Calculated properties

## NbNi₄Ga (space group C2/m, #12), -2% (010) biaxial strain
SevenNet-0 (machine-learned potential) results
E_strain: 3.974 meV atom⁻¹
average in-plane stress (tensile positive): -2.634 GPa

## CaCoOS (space group Cmc2₁, #36)
DFT-r2SCAN results
net magnetization: 0.0 μB/atom

## Ba₂P (space group I4/mmm, #139)
PET-MAD-S 1.6 (machine-learned potential) results
C44: 14.86 GPa
isotropic Poisson ratio (VRH): 0.252
longitudinal wave speed c_L in a polycrystal: 3.494 km/s
transverse elastic wave velocity in the polycrystal: 2.013 km/s
Debye temperature Θ_D from the average sound velocity: 202.9 K

## ordered Mg₀.₅Zn₀.₅Se (space group P3m1, #156), at 1.5 GPa
PET-MAD-S 1.6 (machine-learned potential) results
directionally averaged lattice thermal conductivity κ_L at room temperature: 15.43 W m⁻¹ K⁻¹
lattice thermal conductivity perpendicular to the c axis at room temperature: 16.16 W m⁻¹ K⁻¹
c-axis lattice thermal conductivity at room temperature: 13.97 W m⁻¹ K⁻¹
isotopically pure lattice thermal conductivity κ_pure at room temperature, averaged over x, y and z: 16.57 W m⁻¹ K⁻¹

## CoPtCu₁₀ (space group C2/m, #12), at 3 GPa
MACE-MPA-0 (machine-learned potential) results
remark: without LO-TO splitting
highest-frequency Γ mode without LO–TO splitting: 252 cm-1

## PdAlSn (space group F4̄3m, #216)
DFT (LDA) results
E_f: -0.5 eV/atom

## MoWO₅ (space group I4mm, #107)
DFT-HSE06 results
lowest optical-branch frequency at the BZ center (negative for an imaginary mode): 67.04 cm-1

## ordered BaTeSe₀.₅S₀.₅ (space group P1, #1), -1.2% (001) biaxial strain
DFT-HSE06 results
average volume per atom: 36 Å³/atom

## Li₂BaZrO₄ (space group I4̄2m, #121)
DFT-PBEsol results
E_f: -2.7 eV/atom

## layered hexagonal MgMoN₂
r2SCAN+D3(BJ) results
average volume per atom: 10 Å³/atom
observed: volume 9.68 Å³/atom (298 K, diffraction)

## chalcopyrite AgInTe₂
DFT-r2SCAN results
remark: doubtful
c-axis lattice thermal conductivity at room temperature: 2.461 W m⁻¹ K⁻¹
observed: thermal conductivity 0.8 W/(m K) (chalcopyrite, polycrystal, total thermal conductivity)

## ordered BeCl₁.₅I₀.₅ (space group Cm, #8)
HSE06+D3 results
average volume per atom: 28 Å³/atom

## HfSe₂ (space group Pbca, #61)
DFT-PBEsol results
remark: without LO-TO splitting
highest-frequency Γ mode without LO–TO splitting: 240 cm-1

## CdZn4Se4Te (space group Imm2), at 1.5 GPa
MACE-MPA-0+D3(BJ) (machine-learned potential) results
remark: without LO-TO splitting
highest-frequency Γ mode without LO–TO splitting: 238 cm-1

## V5Mo2 (space group I4/mmm), at 10 GPa
DFT-PBEsol results
lowest optical-branch frequency at the BZ center (negative for an imaginary mode): 55.02 cm-1

## CdMnSn (space group P4/nmm)
rev-vdW-DF2 results
remark: not the ground state
net magnetization: 0.0 μB/atom

## MgMoRh2 (space group P4/mmm)
PET-OMAD-S (machine-learned potential) results
B_0: 169 GPa

## BiSBr (space group P1̄, #2)
rVV10 results
average volume per atom: 29 Å³/atom
observed: BiSBr (Pnma): volume 26.00 Å³/atom (diffraction)

## Sc2AgGa (space group P4/mmm)
DFT-PBEsol results
B_0: 90 GPa

## ordered PbSe₀.₈Te₀.₂ (space group R3̄m, #166), at 8 GPa
PET-MAD-S 1.6 (machine-learned potential) results
lowest optical-branch frequency at the BZ center (negative for an imaginary mode): 39.02 cm-1

## Hf2Ti2N4SO (space group Amm2)
DFT-HSE06 results
E_f: -1.8 eV/atom

## CrGa2O4 (space group P-3m1)
TM results
net magnetization: 0.5 μB/atom

## NaIrSe2 (space group R3m)
PBEsol0 results
computed bandgap: 2.3 eV

## ordered CuGa₀.₅Al₀.₅Se₂ (space group I4̄, #82)
PET-OMAD-S+D3(BJ) (machine-learned potential) results
average volume per atom: 21 Å³/atom

## C54 RuAl₂, at 4 GPa
revTPSS results
remark: doubtful: the gap is so narrow that the bands may be crossed or inverted
computed bandgap: 0.1 eV
observed: RuAl2 (Fddd) at ambient pressure: band gap 0.3 eV (polycrystal, 95% dense, Arrhenius fit of resistivity above 500 K)

## Mo₂BSi (space group P6₃/mmc, #194), constrained to the Mo₂BGe lattice
DFT-r2SCAN results
average nearest-neighbor distance ⟨d_NN⟩: 2.312 angstrom
average distance from the Si site to its 6 nearest neighbors: 2.590 angstrom

## LaFe₂Ge₂ (space group I4/mmm, #139), +1.6% [100] uniaxial strain, lateral dimensions fixed
DFT-r2SCAN results
average nearest-neighbor distance ⟨d_NN⟩: 2.510 angstrom
smallest first-neighbour distance of iron: 2.326 angstrom
maximum distance from Fe to its first-shell neighbors: 2.340 angstrom

## ScIn₂AuO₆ (space group P1̄, #2)
DFT-r2SCAN results
ε(0): 19

## AlBN₂ (space group Pmn2₁, #31), -0.5% (001) biaxial strain
DFT-PBEsol results
remark: without LO-TO splitting
highest-frequency Γ mode without LO–TO splitting: 1007 cm-1

## CaCd₂ZnTe₄ (space group R3m, #160)
r2SCAN+SOC results
average volume per atom: 35 Å³/atom

## In2O3 (space group C2/m)
r2SCAN+D3(BJ) results
average ε_∞: 4.853
isotropically averaged refractive index n(λ → ∞): 2.203
observed: In2O3 (Ia-3): electronic permittivity 4.08 (single crystal), refractive index 1.9985 (minimum-deviation prism)

## SbScS₂Te (space group Cm, #8)
r2SCAN+D3(BJ)-ATM results
hole effective mass (harmonic mean over directions): 0.404 m_0